Calculated properties

crystal, symmetry, system, experimental value, theory, remark, result
ordered PtS0.5Te0.5, "R3m, No. 160", "atomically thin sheet, 4L", -, DFT-LDA, -, cleavage energy E_cl 0.67 J m-2
rock-salt BrLi, -, "Mn(Li), 12.5% Mn doping", -, GGA-PBE, "doubtful: the moment doesn't fit the electron count, so bands are partly filled on this k-mesh", total spin moment per cell 4.281 μB; largest local magnetic moment (spin contribution) 3.713 μB
Ge2HfO8Sn, "P-1, No. 2", -, -, SevenNet-l3i5 (machine-learned potential), -, "arithmetic mean of the Voigt and Reuss shear moduli 102.0 GPa; E_VRH 260.3 GPa; highest Γ-point phonon frequency of the simulation cell 766.6 cm⁻¹; E_mix (ref. HfSn3O8 and HfGe3O8, both C2/m) 8.553 meV per atom; Poisson's ratio (Hill) 0.277; v_L (polycrystal) 6.834 km s⁻¹"
Bi2GeTe4, -, atomically thin sheet, -, DFT-LDA, doubtful, conduction band minimum below the vacuum level 5.04 eV
Cu3Au-type Cu3Pd, -, "(111) slab, 8.6 Å thick film", -, SevenNet-l3i5 (machine-learned potential), -, surface energy per unit area 1.20 J m-2
GeSiSn, "C2/m, No. 12", "(110) slab, film thickness: 7.9 Å, termination: H", -, PW91, -, conduction band minimum below the vacuum level 3.33 eV
CCr2NNb2, "P4mm, No. 99", -, -, GGA-PBE, doubtful: it includes the strain energy of another functional's geometry, heat of formation -0.61 eV per atom
ordered Ta0.5Nb0.5Ru, "P2/m, No. 10", "(100) slab, 9.0 Å thick film", -, GGA-PBEsol, -, surface energy per unit area 2.47 J m-2
Ge2Sb2SeTe4, "Cm, No. 8", -, "Ge2Sb2SeTe4 (alloy, R-3m): band gap 0.59 eV (film, FTIR reflectance and ellipsometry)", GGA-PBEsol, doubtful: the gap is so narrow that the bands may be crossed or inverted, theoretical energy gap 0.05 eV
CaCrO4, "I4_1/amd, No. 141", "(110) slab, 5.2 Å thick film", -, r2SCAN+rVV10, doubtful, ionization potential 7.76 eV
CdHg5Te6, "P1, No. 1", "neutral V(Hg) (site 1 of 3), supercell size: 24 atoms", -, GGA-PBEsol, -, theoretical maximum gap around the Fermi energy 0.345 eV; theoretical energy of the lowest unoccupied state relative to the highest occupied state 0.000 eV
CGe6Sn, "P3m1, No. 156", "In(Sn), 1 in every 4 substituted", -, PBE+D3, doubtful: it includes the strain energy of another functional's geometry, substitution energy -0.36 eV
CNNb2, "Imm2, No. 44", "neutral C(i), supercell size: 32 atoms", -, GGA-PBE, -, density of states within about 0.4 eV of the Fermi energy 0.347 states/eV per atom
CdIn2, -, "(001) surface slab, ≈8-Å-thick layer, film plane {111} in the underlying cubic frame, outermost In exchanged for Sn", -, WC, -, work function Φ 4.05 eV
Fe, "Fm-3m, No. 225", "(001) slab, 5.5 Å thick film", -, GGA-PBEsol, -, nearest-neighbor distance averaged over all atoms 2.406 Å; z_max − z_min of the slab's atomic positions 3.834 Å; minimum distance between any two atoms 2.406 Å
Cd2S3Zn, "Imm2, No. 44", "neutral Cd(Zn), 30-atom supercell, referenced to the pure elements", -, r2SCAN+D4, doubtful: it includes the strain energy of another functional's geometry, E_form 0.32 eV